First-principles data

- Ba2SrPd (Immm): PET-MAD-S 1.6 (machine-learned potential) (remark: without LO-TO splitting) highest-frequency Γ mode without LO–TO splitting 121 cm⁻¹
- bcc gold(3 1 1) surface, thickness t = 12.2 Å: GGA-PBEsol near-Fermi-level density of states (DOS, window half-width ≈ 0.2 eV) 0.280 states/eV per atom
- M-fergusonite lutetium niobate, strontium replacing lutetium, 1 out of 4: MGGAC net magnetic moment of the simulation cell (spin only) 0.998 Bohr magnetons, largest local magnetic moment (spin contribution) 0.110 Bohr magnetons
- niobium digermanide (P3212), manganese replacing germanium, 1 out of 18: HSE near-Fermi-level density of states (DOS, window half-width ≈ 0.4 eV) 0.276 states/eV per atom, spin polarisation of the electronic states near the Fermi level -4.23 %, net magnetic moment of the simulation cell (spin only) 4.113 Bohr magnetons, largest local magnetic moment (spin contribution) 4.214 Bohr magnetons
- ZrTiMn4, (10-10) film, about 12 Å thick, with Fe for the outermost Mn: GGA-PBEsol (remark: doubtful) magnetization M 0.09 μB/atom
- GaAl2N3 (P4/nmm), neutral nitrogen interstitial, 48-atom host supercell: HSE (remark: doubtful) calculated largest gap near EF 1.739 eV, net magnetic moment of the simulation cell (spin only) 0.000 Bohr magnetons, largest local magnetic moment (spin contribution) 0.000 Bohr magnetons [expt.: GaAl2N3 (alloy, P63mc): band gap = 4.87 eV (film, optical transmittance and reflectance)]
- ZrNi2Si6 (Immm): r²SCAN R(589 nm) 52.52 %, refractive index at 589 nm 3.594, extinction coefficient k at 589 nm 3.028, refractive index at 193 nm 1.599, extinction coefficient k at 193 nm 2.746
- A15 V3Co: mBEEF near-Fermi-level density of states (DOS, window half-width ≈ 0.4 eV) 0.949 states/eV per atom
- CoHfF6 (Fm-3m), neutral cobalt interstitial, pure-element reservoirs, 32-atom supercell: GGA-PBEsol defect formation energy 4.77 eV
- PdAu2Al6 (Immm): r²SCAN average volume per atom 17.8 Å3/atom
- MgHgSn2P4 (I-4), germanium replacing phosphorus, 1 out of 16: GGA-PBEsol substitutional energy 1.13 eV
- TiTa2Nb5C4 (P3m1), Sc substituting for Ti, 1 in 4: r²SCAN substitutional energy 0.73 eV
- CaPtGe(0 0 1) surface (P213), thickness t = 12.9 Å: PET-OMat-S (machine-learned potential) γ_surf 0.88 J/m2
- YZr4O9 (P1), neutral oxygen vacancy (site 2 of 9), 28-atom host supercell: vdW-DF-cx near-Fermi-level density of states (DOS, window half-width ≈ 0.4 eV) 0.197 states/eV per atom
- Ti5Ni6Al(0 0 1) surface (Immm), thickness t = 17.9 Å: r²SCAN near-Fermi-level density of states (DOS, window half-width ≈ 0.2 eV) 1.056 states/eV per atom
- SnPbHgO2Cl2 (Cm): GGA-PBEsol hole effective mass mh* harmonically averaged over directions 1.148 m0, Voigt–Reuss–Hill shear modulus 14.02 GPa, isotropic Young's modulus in the Voigt–Reuss–Hill (VRH) scheme 36.35 GPa, highest phonon frequency at q = 0 for the cell used in the calculation 522.1 cm⁻¹, νH 0.296, aggregate compressional wave velocity VP 2.621 km/s
- W2CrTeO12 (P1), neutral oxygen interstitial, pure-element reservoirs, 32-atom supercell: r²SCAN defect formation energy 1.94 eV
- molybdenum(0 0 1) surface (Pm-3n), thickness t = 8.1 Å: LDA (remark: doubtful) near-Fermi-level density of states (DOS, window half-width ≈ 0.2 eV) 0.924 states/eV per atom
- Ta3Ti2C5 (R-3m): r²SCAN a-axis lattice constant 3.123 Å, c-axis length 38.18 Å
- TaMoS2Se2 (Pmc21), 2D sheet, 2L: HSE06+D3(BJ) near-Fermi-level density of states (DOS, window half-width ≈ 0.2 eV) 0.311 states/eV per atom
- HfAgZn (P4/nmm): SevenNet-0 (machine-learned potential) (remark: doubtful: it relaxed to a cell whose proportions differ from the given one's by over 8%) compression modulus 98 GPa
- La6Rh2CoPt (R3), neutral Co-on-Rh antisite (next to 6 La and 1 Pt), 30-atom cell, from the pure elements: GGA-PBEsol defect formation energy 1.35 eV
- Rb2OsF2Cl4 (C2/m), neutral Rb vacancy, 36-atom cell: HLE16 net magnetic moment of the simulation cell (spin only) 8.985 Bohr magnetons, largest local magnetic moment (spin contribution) 1.824 Bohr magnetons
- barium indate (Ima2), selenium replacing oxygen (site 2 of 3), 1 out of 20: HSE calculated largest gap near EF 1.977 eV, calculated E_gap (HOMO-LUMO) 1.977 eV [expt.: Ba2In2O5 (Ima2): optical gap = 2.94 eV (at an unstated temperature, by diffuse reflectance spectroscopy, on a polycrystal)]